{"formula": "CsCl-type CoBe (110)", "case": "thickness t = 3.6 Å", "xc": "DFT-PBEsol", "mean NN distance [Å]": 2.249, "separation of the film's two opposite outermost atomic planes [Å]": 2.243, "shortest interatomic distance d_min [Å]": 2.249}
{"formula": "MoS2", "case": "sheet, under +1.2% of biaxial strain in its plane", "xc": "revTPSS", "ionization potential [eV]": 5.94}
{"formula": "trigonal TiZrHfN₃", "sg": "#156", "case": "W atom occupying a Ti lattice site (W_Ti), 1-in-4 replacement", "xc": "DFT-PBEsol", "D(E) averaged from about 0.4 eV below to about 0.4 eV above EF [states/eV per atom]": 0.338}
{"formula": "fluorite-type CoSi₂", "xc": "DFT-PBEsol", "calculated band gap Eg [eV]": 0.00}
{"formula": "In2AlGaO6", "sg": "R3", "xc": "MACE-MPA-0 (machine-learned potential)", "Voigt–Reuss–Hill shear modulus [GPa]": 81.32, "aggregate Young's modulus Y (VRH) [GPa]": 210.1, "highest phonon frequency at q = 0 for the cell used in the calculation [1/cm]": 628.1, "ΔH_mix relative to InGaO₃ (R3c) and InAlO₃ (R3c) [meV/atom]": 2.116, "VRH Poisson's ratio": 0.291, "longitudinal wave speed cL in a polycrystal [km/s]": 6.582}
{"formula": "hexagonal VTaN₂ (112̄0)", "sg": "#187", "case": "thickness t = 8.5 Å", "xc": "DFT-PBEsol", "magnetic moment [μ_B/atom]": 0.15}
{"formula": "K4NaAgCl6", "sg": "Cmmm", "xc": "DFT-PBE", "V/N [Å3/atom]": 29.2}
{"formula": "cubic Mg (001)", "sg": "#225", "case": "thickness t = 15.8 Å", "measured": "bulk Mg (phase not stated): band gap 0 eV (a metal, no gap)", "xc": "DFT-PBEsol", "calculated band gap Eg [eV]": 0.00}
{"formula": "hexagonal GeO₂", "case": "H atom occupying an O lattice site (H_O), 1-in-18 replacement", "xc": "PBE+D3", "net μ_spin per cell [μB]": 1, "highest spin magnetic moment among all atomic sites [μB]": 0.307}
{"formula": "InAgTe₂ chalcopyrite", "xc": "DFT (r2SCAN)", "Voigt–Reuss–Hill shear modulus [GPa]": 14.13, "aggregate Young's modulus Y (VRH) [GPa]": 38.07, "C11 [GPa]": 52.97, "C12 [GPa]": 35.50, "C13 [GPa]": 36.13, "C33 [GPa]": 52.71}
{"formula": "monoclinic Ba₂GeSe₂S₂", "sg": "#11", "xc": "DFT-PBEsol", "CBM effective mass [m₀]": 0.52}
{"formula": "1T-TiSe₂", "case": "Bi atom occupying a Ti lattice site (Bi_Ti), 1-in-9 replacement", "xc": "PBE+D3(BJ)", "energy of substitution [eV]": 3.63}
{"formula": "rhombohedral ordered In₀.₅Ga₀.₅Se₀.₅Te₀.₅", "sg": "#160", "case": "(0001) biaxial strain ε∥ = +1%, ordered-cell indexing", "xc": "PBE+D3(BJ)", "length of lattice vector a [Å]": 4.089, "length of lattice vector c [Å]": 24.70}
{"formula": "fcc Ir (111)", "sg": "#225", "case": "thickness t = 11.2 Å", "xc": "BLYP", "remark": "doubtful: it includes the strain energy of another functional's geometry", "E_surf [J/m^2]": 1.50}
{"formula": "ZnO", "case": "slab cut parallel to the (110) plane, roughly 9 Å in thickness, outermost Zn sites occupied by Fe", "xc": "DFT (LDA)", "magnetic moment [μ_B/atom]": 0.67}
{"formula": "HfTaTe4", "sg": "P2/m", "case": "sheet, 2 layers", "xc": "rev-vdW-DF2", "mean NN distance [Å]": 2.825, "vertical height h between the lowest and highest atoms [Å]": 10.38, "average interlayer spacing [Å]": 6.741}
{"formula": "CuAu-ordered AgInSe2", "sg": "P-4m2", "measured": "AgInSe2 (I-42d): transverse speed of sound 1.51 km/s (by ultrasonic resonance interference, on a polycrystal); AgInSe2 (chalcopyrite, I-42d): Debye temperature 138 K (single crystal); AgInSe2 (tetragonal chalcopyrite, I-42d): longitudinal speed of sound 3.296 km/s (ceramic, ultrasonic resonance interference)", "xc": "MACE-MPA-0 (machine-learned potential)", "C44 [GPa]": 16.38, "VRH Poisson's ratio": 0.376, "longitudinal wave speed cL in a polycrystal [km/s]": 3.224, "shear sound speed (polycrystalline) [km/s]": 1.436, "Debye temperature from elastic constants [K]": 156.8}
{"formula": "tetragonal Hf₂LaKO₆ (100)", "sg": "#121", "case": "thickness t = 11.4 Å", "xc": "hybrid DFT (HSE06)", "calculated band gap Eg [eV]": 5.27}
{"formula": "hexagonal MoC (101̄0)", "sg": "#194", "case": "thickness t = 7.5 Å", "xc": "DFT-PBEsol", "mean NN distance [Å]": 2.120, "separation of the film's two opposite outermost atomic planes [Å]": 6.135, "shortest interatomic distance d_min [Å]": 2.075}
{"formula": "BaSrSi4", "sg": "P2/m", "case": "Al substituting for Si (site 1 of 2), 1 in 16", "xc": "DFT-PBE", "remark": "doubtful: it includes the strain energy of another functional's geometry", "energy of substitution [eV]": 0.05}
{"formula": "SnGeSeS", "sg": "Pm", "xc": "r²SCAN+rVV10", "V/N [Å3/atom]": 24.1}
{"formula": "B2 MgAg", "sg": "Pm-3m", "xc": "DFT-PBE", "D(E) averaged from about 0.4 eV below to about 0.4 eV above EF [states/eV per atom]": 0.299}
{"formula": "bcc Fe", "sg": "#229", "measured": "saturation moment per atom 2.2 μB (bcc)", "xc": "WC", "magnetic moment [μ_B/atom]": 2.18}
{"formula": "rhombohedral BiRh₂Zr₂Sb", "sg": "#160", "xc": "revPBE", "CBM effective mass [m₀]": 1.68}
{"formula": "LiAlO2", "sg": "P41212", "case": "(001) surface, 9.4 Å film", "xc": "hybrid DFT (HSE06)", "calculated band gap Eg [eV]": 5.46}
{"formula": "quartz (SiO₂)", "sg": "#154", "case": "(0001) slab, thickness t = 9.1 Å", "measured": "bulk SiO2 (quartz, P3121): band gap 9.0 eV (approximate)", "xc": "WC", "calculated band gap Eg [eV]": 3.62}
{"formula": "rhombohedral InGaAsBi", "sg": "#160", "xc": "DFT (r2SCAN)", "E_form [eV per atom]": -0.12}
{"formula": "Janus SnSSe", "case": "P atom occupying a S lattice site (P_S), 1-in-9 replacement", "xc": "PBE+D3(BJ)", "length of lattice vector a [Å]": 3.779, "length of lattice vector c [Å]": 5.642, "mean dopant–neighbour distance over the 3 closest atoms [Å]": 2.630, "ΔV_atom/V_atom [%]": -2.714}
{"formula": "alpha-InCuSe₂ (110)", "case": "thickness t = 4.1 Å", "measured": "InCuSe2 (chalcopyrite, I-42d): electron affinity 4.58 eV (300 K)", "xc": "DFT (LDA)", "conduction band minimum below the vacuum level [eV]": 4.26}
{"formula": "trigonal ordered Ta₀.₅Nb₀.₅Se₀.₅S₀.₅Te", "sg": "#156", "case": "N atom occupying a S lattice site (N_S) (next to 3 Nb), 1-in-6 replacement", "xc": "rev-vdW-DF2", "D(E) averaged from about 0.4 eV below to about 0.4 eV above EF [states/eV per atom]": 0.737}
{"formula": "graphite (C)", "sg": "#194", "case": "O at a substitutional site (O_C) (site 1 of 2), 1-in-48 doping, with +3% equibiaxial strain parallel to (0001)", "xc": "DFT (LDA)", "remark": "doubtful: it includes the strain energy of another functional's geometry", "energy of substitution [eV]": 2.28}
{"formula": "Y2AlSi2", "sg": "C2/m", "case": "neutral Al vacancy, 35-atom cell", "xc": "DFT (r2SCAN)", "average nearest-neighbor outward relaxation at the defect site [Å]": -0.040, "maximum host-atom displacement Δr_max [Å]": 0.058}